First-principles data

When A-site-ordered spinel Cr4InCuSe8 is calculated with DFT-r2SCAN, the mean atomic volume is 21.5 A^3/atom. When ZrYGe (#129) is calculated with DFT-r2SCAN, the theoretical density is 6.03 g/cm³, the energy relative to competing phases is 9 meV per atom, the cohesive energy E_c is 5.37 eV/atom and the N(E_F) is 0.67 per eV per atom. When ZnFeBTe4O12 (I212121) is calculated with r2SCAN+U, the theoretical density is 4.74 g/cm³. When BeGa2O4 (Fd-3m) is calculated with DFT-PBE, the K_0 is 186 GPa. We ran DFT-PBE on EuP2N4 (#40) and found that its net spin moment is 1.00 μB/atom. When BeThO3 (R3m) is calculated with DFT-r2SCAN, the E_f is -3.31 eV/atom. When MgSr2Br6 (#148) is calculated with HSE06+D3, the E_f is -2.10 eV/atom. We ran DFT-r2SCAN on Y8Th3Co6Cd2 (Cm) and found that its E_f is -0.08 eV/atom. When AgAsSe2 (#166) is calculated with DFT-HSE06, the computed band gap E_g is 0.36 eV. Experiment gives AgAsSe2 (rocksalt (B1), Fm-3m) a band gap of 0.9 eV. When Ta3GaRb2O10 (#8) is calculated with DFT-r2SCAN, the theoretical density is 6.43 g/cm³ and the cohesive energy E_c is 6.30 eV/atom. When Bi2B2O3Te3 (R32) is calculated with DFT-HSE06, the computed smallest valence-to-conduction band separation at the same k-point is 1.69 eV. We ran DFT-r2SCAN on Ni2CeB2N (#139) and found that its maximum atomic magnetic moment μ_max is 0.40 μB, its saturation magnetization is 0.07 T, its magnitude of the spin polarization at the Fermi level is 9 % and its energy by which FM order is favored over the best competing order is 9 meV per magnetic atom. When HfCo2Si2 (I4/mmm) is calculated with DFT-PBE, the mean atomic volume is 13.4 A^3/atom. We ran GW (G0W0@r2SCAN) on InCa3P3 (#62) and found that its computed band gap E_g is 2.02 eV. We ran r2SCAN+rVV10 on matlockite-type lead fluoride iodide and found that its E_f is -1.69 eV/atom. When AuCsI2Cl (#139) is calculated with DFT-HSE06, the computed band gap E_g is 1.01 eV. We ran optB86b-vdW on HSi2O3Cl (#143) and found that its theoretical density is 1.84 g/cm³. When NaNi2AlO6 (C2/m) is calculated with r2SCAN+rVV10, the mean atomic volume is 10.8 A^3/atom. We ran DFT-r2SCAN on barium metatantalate (#123) and found that its theoretical density is 7.75 g/cm³ and its energy relative to competing phases is 82 meV per atom. In experiments on BaTa2O6 (hexagonal, P6/mmm), the density is 7.65 g/cm³ (experimental density). We ran DFT-r2SCAN on SrCaAuIn7 (P4mm) and found that its theoretical density is 6.93 g/cm³, its energy relative to competing phases is 29 meV per atom, its cohesive energy E_c is 2.85 eV/atom and its N(E_F) is 0.21 per eV per atom. We ran r2SCAN+rVV10 on MgAc2Sb4 (#115) and found that its net spin moment is 0.00 μB/atom. We ran DFT-PBE on Pt2Te3 (#166) and found that its E_f is -0.38 eV/atom. When KMn2F6 (Fm-3m) is calculated with DFT-PBE, the maximum atomic magnetic moment μ_max is 3.77 μB, the saturation magnetization is 0.79 T, the magnitude of the spin polarization at the Fermi level is 100 % and the energy by which FM order is favored over the best competing order is 33 meV per magnetic atom. We ran r2SCAN+U, with Eu²⁺ and U = 5 eV on Eu2HClF2 (Pmn21) and found that its position of the lowest unoccupied 4f level (r2SCAN+U) is 11.9 eV and its energy position of the topmost occupied 4f state from r²SCAN+U is 1.3 eV. When Li7Ge3OsO12 (C2) is calculated with DFT-r2SCAN, the computed band gap E_g is 1.26 eV. We ran DFT-r2SCAN on UCo2Ga2 (I4/mmm) and found that its mean atomic volume is 16.1 A^3/atom. We ran DFT-HSE06 on Li9Mn4Ti3O16 (R3) and found that its HSE06 band gap is 1.32 eV. We ran r2SCAN+rVV10 on CuNdSb2 (#129) and found that its mean atomic volume is 23.8 A^3/atom. Measurements on it find a volume of 23.15 Å³/atom (diffraction). When Rb2O7Cl (#11) is calculated with DFT-r2SCAN, the computed smallest valence-to-conduction band separation at the same k-point is 1.81 eV. When VNaRb2I6 (#12) is calculated with r2SCAN+rVV10, the theoretical density is 4.24 g/cm³, the energy relative to competing phases is 17 meV per atom and the cohesive energy E_c is 2.89 eV/atom. When Nb2EuLi2O7 (#139) is calculated with DFT-r2SCAN (remark: the magnetic order is undecided), the maximum atomic magnetic moment μ_max is 6.63 μB, the saturation magnetization is 0.56 T, the magnitude of the spin polarization at the Fermi level is 87 % and the energy by which FM order is favored over the best competing order is 0.0 meV per magnetic atom. We ran r2SCAN+rVV10 on Rb2NiO3 (Cmcm) and found that its mean atomic volume is 16.0 A^3/atom.